DFT results

Q: What does r2SCAN give for In<sub>2</sub>N<sub>8</sub>Si<sub>5</sub> (space group Pmn2<sub>1</sub>, No. 31)?
A: The formation energy is -0.86 eV/atom.

Q: What does GW (G0W0@r²SCAN) give for silicon carbide (space group Pbca, No. 61)?
A: The computed band gap is 3.86 eV.
In experiments on SiC (P63mc), the band gap is 3.33 eV (optical).

Q: What does r2SCAN give for a neutral germanium vacancy defect (VGe) in Ca<sub>15</sub>Ge<sub>9</sub>O<sub>32</sub> (space group P1, No. 1) (Ge-rich growth conditions)?
A: The formation energy is -0.22 eV.

Task: estimate the r2SCAN result for CaGaAlSi (space group P-3m1).
Answer: computed band gap 0.00 eV

Task: estimate the the study of a defect in DD-RSH-CAM (with r²SCAN's lattice and size correction) result for a sulfur vacancy defect (VS) in Ag<sub>2</sub>BeS<sub>4</sub>Sn (space group I-4, No. 82).
Answer: defect's donor level by DD-RSH-CAM, below the conduction-band bottom 1.92 eV and distance of the anion vacancy's deepest level from a band edge, by DD-RSH-CAM 0.71 eV

Q: What does r2SCAN give for Cu<sub>2</sub>NiTi (space group I4/mmm, No. 139)?
A: The bulk modulus is 176 GPa.

Task: estimate the r2SCAN result for Bi<sub>2</sub>C<sub>4</sub>Hf<sub>3</sub>Ti<sub>3</sub> (space group P3m1, No. 156).
Answer: net magnetic moment 0.00 μB/atom

Task: estimate the r²SCAN+U result for lithium nickel vanadate (space group P4<sub>1</sub>22, No. 91).
Answer: density 4.36 g/cm³ and energy above competing phases -7 meV/atom
Experimentally, LiNiVO4 (spinel, Fd-3m) has a density of 4.328 g/cm³ (X-ray density).

Q: What does r²SCAN+rVV10 give for sodium bismuth sulfide (space group Fdd2, No. 43)?
A: The net magnetic moment is 0.00 μB/atom.

Task: estimate the HSE06, as a correction to r²SCAN+rVV10 result for a (01-1)-oriented surface of As<sub>2</sub>Cs<sub>8</sub>Se<sub>9</sub> (space group P-1, No. 2).
Answer: ionisation energy by HSE06 4.00 eV and electron affinity by HSE06 at the most stable face 1.78 eV

Task: estimate the r2SCAN result for O<sub>9</sub>SrV<sub>3</sub> (space group C222<sub>1</sub>, No. 20).
Answer: shear modulus 11 GPa and Young's modulus 30 GPa

Q: What does r²SCAN, averaged at 300 K, over all directions give for Cu3GaAl8O15 (space group P1)?
A: The mean hole mass is 3.59 mₑ.

Q: What does r2SCAN give for Be<sub>4</sub>H<sub>2</sub>Mg<sub>3</sub>P<sub>4</sub> (space group R-3m, No. 166)?
A: The density is 2.28 g/cm³, the energy above competing phases is 42 meV/atom and the cohesive energy is 3.43 eV/atom.

Q: What does r²SCAN+rVV10 give for indium sulfide (space group Pbcn, No. 60)?
A: The net magnetic moment is 0.00 μB/atom.

Task: estimate the HSE06 result for Cu2SiO3 (space group P6/mmm).
Answer: volume 37.0 Å³/atom

Q: What does r2SCAN give for a (30-2)-oriented surface of AlGePt<sub>3</sub>Si (space group P2<sub>1</sub>/c, No. 14)?
A: The surface energy is 1.29 J/m2.

Task: estimate the r2SCAN result for a (001)-oriented surface of GeSeTi<sub>2</sub> (space group Pmma, No. 51).
Answer: adsorption energy of whole H2 in r2SCAN -0.32 eV

Task: estimate the r2SCAN result for AuO<sub>2</sub>Sc (space group R-3m, No. 166).
Answer: computed least direct gap 2.33 eV

Task: estimate the r²SCAN+rVV10 result for CdF<sub>5</sub>Pm (space group P-1, No. 2).
Answer: formation energy -3.66 eV/atom

Task: estimate the r2SCAN result for Nb<sub>3</sub>S<sub>21</sub>V<sub>8</sub> (space group P-3, No. 147).
Answer: volume 19.1 Å³/atom

Q: What does r2SCAN give for Pt<sub>7</sub>Sc (space group I4/mmm, No. 139)?
A: The formation energy is -0.57 eV/atom.

Task: estimate the HSE06 result for Al<sub>7</sub>InMn<sub>3</sub>SrTe<sub>16</sub> (space group P1, No. 1).
Answer: computed least direct gap 2.14 eV

Q: What does r2SCAN give for Pt2RhO6 (space group P42/mnm)?
A: The density is 10.15 g/cm³, the energy above competing phases is 22 meV/atom, the cohesive energy is 4.47 eV/atom and the states at Fermi level is 0.40 per eV per atom.

Task: estimate the r²SCANh result for As<sub>24</sub>BeMg<sub>15</sub>P<sub>8</sub>PbSi<sub>15</sub> (space group P1, No. 1).
Answer: volume 22.6 Å³/atom